| compound | symmetry | system | method | remark | result | expt. |
|---|---|---|---|---|---|---|
| Magnéli phase V9O17 | - | - | r²SCAN+U | - | atomic volume 10.0 Å^3/atom | volume = 9.96 Å³/atom (diffraction) |
| CsK2HoP2O8 | P-3m1, no. 164 | p-type carriers | r²SCAN + spin-orbit coupling | The holes are so heavy that they may hop rather than move in bands, which the calculation assumes | 900 K Seebeck coefficient when doped to 1e+18 carriers per cubic centimeter 867 uV/K; 900 K Seebeck coefficient when doped to 1e+19 carriers per cubic centimeter 669 uV/K; 900 K Seebeck coefficient when doped to 1e+20 carriers per cubic centimeter 470 uV/K; 900 K Seebeck coefficient when doped to 1e+21 carriers per cubic centimeter 271 uV/K | - |
| kesterite CZTS | - | - | r²SCAN | - | rms displacement of Sn along one axis at 0 K 3.8 pm; rms displacement of Sn along one axis at 300 K 9.0 pm | - |
| AlNiNd | P-62m, no. 189 | - | r²SCAN | - | one-dimensional rms displacement of Nd atoms at 298 K 0.087 Å; one-dimensional rms displacement of Ni atoms at 298 K 0.102 Å; one-dimensional rms displacement of Al atoms at 298 K 0.090 Å | - |
| cation-ordered wurtzite WZn3N4 | - | - | r²SCAN | - | electronic dielectric constant 6.34; ε_ion 5.98; optical index n 2.52; Δn 0.094; optical reflectivity at photon energies below E_g 0.186; α_e 14.9 Å³ per formula unit | - |
| hafnium trisulfide (HfS3) | P21/m, no. 11 | - | r²SCAN | - | large-polaron binding energy for holes 25 meV; electron Fröhlich polaron binding energy 26 meV | - |
| potassium difluorophosphate (KPO2F2) | Pnma, no. 62 | - | r²SCAN | - | ε_s 5.0 | - |
| NdPS | Pnma, no. 62 | absolute temperature 300 K | r²SCAN | - | median v_g (heat carriers, lowest-κ direction) 1.9 km/s; median lifetime of heat-carrying phonons along the direction of lowest thermal conductivity 21 ps | - |